{"formula": "cubic SrAu2", "sg": "Fd-3m", "xc": "DFT (r2SCAN)", "net moment [μB/atom]": 0.00}
{"formula": "RbLu2F7", "sg": "Cmmm", "xc": "hybrid DFT (HSE06)", "calculated band gap [eV]": 8.72}
{"formula": "orthorhombic Mg3VO4", "sg": "Cmmm", "xc": "hybrid DFT (HSE06)", "energy of formation [eV/atom]": -2.72}
{"formula": "Hg2SO4", "sg": "P2/c", "experimental value": "volume = 16.61 Å³/atom (diffraction)", "xc": "DFT (r2SCAN)", "volume [Å³/atom]": 16.9}